According to rigid-ion Morse (force field), SnZnMgO<sub>4</sub> [Imma] (external pressure of 6 GPa) has an average volume per atom of 11 Å³/atom. According to rev-vdW-DF2, GaBN<sub>2</sub> [Pmm2] has an average volume per atom of 11 Å³/atom. At the DFT-PBE level, AlLuO<sub>3</sub> [I4/mcm] shows an average volume per atom of 10 Å³/atom. According to DFT-PBE, C15 Co<sub>2</sub>Hf [Fd-3m] has an average volume per atom of 14 Å³/atom. When it is measured, the volume is 13.68 Å³/atom (diffraction). According to DFT (LDA), beta-quartz GeO<sub>2</sub> (external pressure of 6 GPa) has an average volume per atom of 15 Å³/atom. In experiments on GeO2 (P42/mnm) at ambient pressure, the volume is 9.26 Å³/atom (diffraction). At the DFT-PBE level, vacancy-ordered double perovskite ZrCs<sub>2</sub>I<sub>6</sub> shows an average volume per atom of 49 Å³/atom. According to PET-OMAD-S (machine-learned potential), Sn<sub>3</sub>CaSr<sub>2</sub>O<sub>9</sub> [P4/mmm] (external pressure of 4.5 GPa) has an average volume per atom of 13 Å³/atom. According to PBE+D3(BJ), SbPS<sub>4</sub> [P3m1] has an average volume per atom of 20 Å³/atom. When SbPS4 (P-1) is measured, the volume is 25.58 Å³/atom (293 K, diffraction). At the MACE-MPA-0 (machine-learned potential) level, Ge2STe [Cm] (-0.75% biaxial strain in the (100) plane) shows an average volume per atom of 25 Å³/atom. At the DFT-PBE level, Y2Au2MgSn [P3m1] shows an average volume per atom of 24 Å³/atom. According to DFT-PBE, InGa3N3Sb [Pmm2] (+1.6% uniaxial strain along [100]) has an average volume per atom of 16 Å³/atom. At the rev-vdW-DF2 level, SnSeTe [P6<sub>3</sub>mc] shows an average volume per atom of 30 Å³/atom. According to DFT-PBEsol, HfZnLa<sub>2</sub>O<sub>6</sub> [Fm-3m] has an average volume per atom of 13 Å³/atom. According to DFT-PBE, AuIn<sub>2</sub>Sb<sub>3</sub> [Imm2] has an average volume per atom of 35 Å³/atom. At the PET-MAD-S 1.6+D3(BJ) (machine-learned potential) level, TaSbO<sub>5</sub> [I4mm] shows an average volume per atom of 18 Å³/atom. At the DFT-r2SCAN level, NbTa<sub>2</sub>CN<sub>2</sub> [Pm] (+1.5% uniaxial deformation along [010]) shows an average volume per atom of 12 Å³/atom. According to DFT-PBEsol, Lu<sub>2</sub>CH<sub>2</sub> [I-4m2] has an average volume per atom of 19 Å³/atom. According to optB88-vdW, bcc Ti has an average volume per atom of 17 Å³/atom. As measured, Ti (Im-3m) has a volume of 17.68 Å³/atom (298 K, diffraction). At the DFT-PBE level, rutile MnF<sub>2</sub> (remark: not the ground state) shows an average volume per atom of 14 Å³/atom. In experiments on MnF2 (P42/mnm), the volume is 13.11 Å³/atom (diffraction). At the DFT-PBEsol level, BiSc<sub>2</sub>O<sub>4</sub>Cl [P4/mmm] shows an average volume per atom of 17 Å³/atom. At the PBE+D3(BJ) level, Hf<sub>2</sub>S<sub>2</sub>SeTe [P3m1] ((0001) biaxial strain, ε = -1.2%) shows an average volume per atom of 23 Å³/atom. According to DFT-r2SCAN, YGe<sub>3</sub> [Cmcm] ((001) biaxial strain, ε = -1%) has an average volume per atom of 20 Å³/atom. At the DFT-PBE level, GeSi2N4 [Pm] (+1% uniaxial strain along [010]) shows an average volume per atom of 11 Å³/atom. At the DFT-r2SCAN level, GaAl4As5 [Cm] shows an average volume per atom of 23 Å³/atom.